First-principles data

With MACE-MPA-0 (machine-learned potential), we obtain for Nb5Mo in Cmmm (-3.6% uniaxial strain along [010]) (remark: without LO-TO splitting) a highest zone-center phonon frequency of 226 cm⁻¹.
With r2SCAN, we obtain for ZnCd2PbSe4 in Pm ((001) plane strained biaxially by +2.4%, remaining dimensions unchanged) (remark: without LO-TO splitting) a highest zone-center phonon frequency of 202 cm⁻¹.
With PBEsol, we obtain for RhZr2Mg in P4mm (under uniaxial strain of +0.5% in the [110] direction) (remark: without LO-TO splitting) a highest zone-center phonon frequency of 284 cm⁻¹.
Calculations on hexagonal InN (-2.4% [11-20] uniaxial strain, lateral dimensions fixed) with PET-MAD-S 1.6 (machine-learned potential) (remark: without LO-TO splitting) yield a highest zone-center phonon frequency of 590 cm⁻¹. As measured, InN (F-43m) has a highest zone-centre phonon of 457 cm⁻¹ (film, Raman scattering).
With r2SCAN, we obtain for SrLaPd2P2 in P-3m1 (remark: without LO-TO splitting) a highest zone-center phonon frequency of 284 cm⁻¹.
With PBEsol, we obtain for AuCu6Zn in P4/mmm (remark: without LO-TO splitting) a highest zone-center phonon frequency of 233 cm⁻¹.
Calculations on Mg2BaCs2S4 in C2/m with PBEsol (remark: without LO-TO splitting) yield a highest zone-center phonon frequency of 381 cm⁻¹.
Calculations on Heusler AlCu2Ti ((001)-plane biaxial strain: -0.8%) with HSE06 (remark: without LO-TO splitting) yield a highest zone-center phonon frequency of 297 cm⁻¹.
Calculations on Zn3NF3 in Pm-3m with PET-MAD-S 1.6 (machine-learned potential) (remark: without LO-TO splitting) yield a highest zone-center phonon frequency of 478 cm⁻¹.
Calculations on SbGaPAs in R3m with PBEsol (remark: without LO-TO splitting) yield a highest zone-center phonon frequency of 365 cm⁻¹.
Calculations on NbCs2F4 in I4/mmm with HSE06 (remark: without LO-TO splitting) yield a highest zone-center phonon frequency of 396 cm⁻¹.
With PBEsol, we obtain for ordered Ga0.4Al0.6N in Imm2 (remark: without LO-TO splitting) a highest zone-center phonon frequency of 764 cm⁻¹.
Calculations on InAg5F8 in C2/m with PBEsol (remark: without LO-TO splitting) yield a highest zone-center phonon frequency of 447 cm⁻¹.
With PBEsol, we obtain for half-Heusler InLiGe (remark: without LO-TO splitting) a highest zone-center phonon frequency of 258 cm⁻¹.
With PBEsol, we obtain for TiIrAgGa in F-43m (remark: without LO-TO splitting) a highest zone-center phonon frequency of 225 cm⁻¹.
Calculations on wurtzite SiGe in P63mc (+1.2% shear strain between [11-20] and [0001]) with r2SCAN (remark: without LO-TO splitting) yield a highest zone-center phonon frequency of 413 cm⁻¹. Experimentally, Si0.5Ge0.5 (diamond-type random alloy, Fd-3m) has a highest zone-centre phonon of 490 cm⁻¹ (film, 300 K, Raman scattering).
Calculations on TaRhAgCu in F-43m with HSE06 (remark: without LO-TO splitting) yield a highest zone-center phonon frequency of 186 cm⁻¹.
With MACE-MPA-0 (machine-learned potential), we obtain for PdRh2 in Immm (remark: without LO-TO splitting) a highest zone-center phonon frequency of 184 cm⁻¹.
With PBEsol, we obtain for 8H-SiC (2.5 GPa) (remark: without LO-TO splitting) a highest zone-center phonon frequency of 952 cm⁻¹. In the lab, SiC (3-layer polytype, F-43m) at ambient pressure shows a highest zone-centre phonon of 795 cm⁻¹ (Raman).
Calculations on Rb3NaI4 in Cmmm with PBEsol (remark: without LO-TO splitting) yield a highest zone-center phonon frequency of 109 cm⁻¹.
Calculations on Ti5NbC6 in P-3m1 (under uniaxial strain of +1.5% in the [0001] direction) with r2SCAN (remark: without LO-TO splitting) yield a highest zone-center phonon frequency of 725 cm⁻¹.
Calculations on GaLiNiBa in R3m with PBEsol (remark: without LO-TO splitting) yield a highest zone-center phonon frequency of 401 cm⁻¹.
Calculations on Co2CaGe2 in I4/mmm (in the BaCo2Ge2 lattice) with PBEsol (remark: without LO-TO splitting) yield a highest zone-center phonon frequency of 278 cm⁻¹.
With r2SCAN, we obtain for AgNb2C in P63/mmc (remark: without LO-TO splitting) a highest zone-center phonon frequency of 646 cm⁻¹.
With PBEsol, we obtain for SnPbO3 in C2/m (remark: without LO-TO splitting) a highest zone-center phonon frequency of 663 cm⁻¹.
Calculations on CdCuOS in P4/nmm with r2SCAN (remark: without LO-TO splitting) yield a highest zone-center phonon frequency of 594 cm⁻¹.
With HSE06, we obtain for 2-MnP4 ((010)-plane biaxial strain: +2%) (remark: without LO-TO splitting) a highest zone-center phonon frequency of 522 cm⁻¹.
Calculations on NiMnCo2B2 in Fmm2 ([001]–[100] shear strain: +1.5%) with PBEsol (remark: without LO-TO splitting) yield a highest zone-center phonon frequency of 562 cm⁻¹.
With MACE-MPA-0 (machine-learned potential), we obtain for LaRh2Si2P in I4/mmm (remark: without LO-TO splitting) a highest zone-center phonon frequency of 388 cm⁻¹.
With r2SCAN, we obtain for Zn3Be2Se4Te in R3m (remark: without LO-TO splitting) a highest zone-center phonon frequency of 536 cm⁻¹.
Calculations on cubic Laves phase Co2La with PBEsol (remark: without LO-TO splitting) yield a highest zone-center phonon frequency of 222 cm⁻¹.
With rVV10, we obtain for InFBrI in R3m (remark: without LO-TO splitting) a highest zone-center phonon frequency of 249 cm⁻¹.